## β-tin(IV) nitride(0001) surface in P6₃/m, 8.6 Å thin film
DFT (PBEsol) results
valence band maximum below the vacuum level: 5.79 eV
lab value: Sn3N4 (Fd-3m): ionisation energy 5.9 eV (film)

## GaAlPSb in P3m1, neutral antimony-on-phosphorus antisite defect, relative to the pure elements, supercell of 36 atoms
DFT (PBEsol) results
ΔE_f: 0.40 eV